Simulation summary

We ran mTASK on delafossite CuGaO2 [R-3m] (+1.6% uniaxial strain along [0001]) and found that its computed E_gap is 1.61 eV. Measurements on unstrained CuGaO2 (R-3m) find a band gap of 2.55 eV (powder, optical absorption).
We ran r²SCANh on CsRb2Na3P2 [R-3m] (on the lattice of CsRb2Na3As2) and found that its computed E_gap is 0.96 eV.